Q: What does r²SCAN give for Ta4GeC2 (Cmcm, orthorhombic)?
A: The V/N is 14 A^3/atom.

Q: What does r2SCAN+rVV10 give for Pd2SbTe (P-6m2, hexagonal)?
A: The V/N is 21 A^3/atom.

When VScO4 (I41/amd) is measured, the volume is 11.79 Å³/atom (296 K, diffraction).
Task: estimate the r²SCAN result for zircon-type VScO4 (I41/amd, tetragonal).
Answer: V/N 12 A^3/atom

Task: estimate the r2SCAN+rVV10 result for SnZnAsP (I212121, orthorhombic).
Answer: V/N 24 A^3/atom

Task: estimate the r²SCAN result for MoTmO4 (C2/c, monoclinic).
Answer: V/N 12 A^3/atom

As measured, VAg3O4 (C2/c) has a volume of 14.58 Å³/atom (100 K, diffraction).
Q: What does r2SCAN+rVV10 give for α-VAg3O4?
A: The V/N is 14 A^3/atom.

Task: estimate the rev-vdW-DF2 result for YAlCO (P63mc).
Answer: V/N 13 A^3/atom

When SrTe3O8 (P42/m) is measured, the volume is 13.15 Å³/atom (295 K, diffraction).
Task: estimate the r2SCAN+rVV10 result for SrTe3O8 (P42/m, tetragonal).
Answer: V/N 13 A^3/atom

Q: What does r²SCAN give for InCu3 (P63/mmc, hexagonal)?
A: The V/N is 14 A^3/atom.

Q: What does r²SCAN give for Al2InPd5 (I4/mmm, tetragonal)?
A: The V/N is 15 A^3/atom.

Q: What does HSE06 give for CaO2 (I4/mmm, tetragonal)?
A: The V/N is 12 A^3/atom.

Task: estimate the rev-vdW-DF2 result for Sc3Te4 (R3m, rhombohedral).
Answer: V/N 28 A^3/atom

Q: What does r2SCAN+rVV10 give for ZrMgO3 (R-3, rhombohedral)?
A: The V/N is 12 A^3/atom.

Task: estimate the r²SCAN result for AlCo3Fe2 (P-3m1, trigonal).
Answer: V/N 11 A^3/atom

Q: What does r²SCAN give for double perovskite TiZnGd2O6?
A: The V/N is 12 A^3/atom.

Measurements on W3Sc2O12 (Pbcn) find a volume of 17.89 Å³/atom (diffraction).
Task: estimate the HSE06 result for orthorhombic W3Sc2O12.
Answer: V/N 19 A^3/atom

Q: What does r²SCAN give for Zr5Bi (R32)?
A: The V/N is 23 A^3/atom.

Q: What does r²SCAN give for Zr2GeTe (P63/mmc, hexagonal)?
A: The V/N is 23 A^3/atom.

Q: What does r²SCAN give for La2C (R-3m, rhombohedral)?
A: The V/N is 28 A^3/atom.

Experimentally, SnNi2Sc (Fm-3m) has a volume of 15.10 Å³/atom (diffraction).
Task: estimate the r2SCAN+rVV10 result for Heusler SnNi2Sc.
Answer: V/N 15 A^3/atom

Q: What does r2SCAN+rVV10 give for ZnGa4Sb4Te (R3m)?
A: The V/N is 28 A^3/atom.

Experimentally, Cs3BP2 (C2/c) has a volume of 36.78 Å³/atom (diffraction).
Task: estimate the r²SCAN result for Cs3BP2 (C2/c, monoclinic).
Answer: V/N 37 A^3/atom

As measured, BaNaSbSe3 (P21/c) has a volume of 30.18 Å³/atom (296 K, diffraction).
Task: estimate the HSE06 result for BaNaSbSe3 (P21/c, monoclinic).
Answer: V/N 31 A^3/atom

Q: What does r2SCAN+U give for V3HfO9 (Cc, monoclinic)?
A: The V/N is 17 A^3/atom.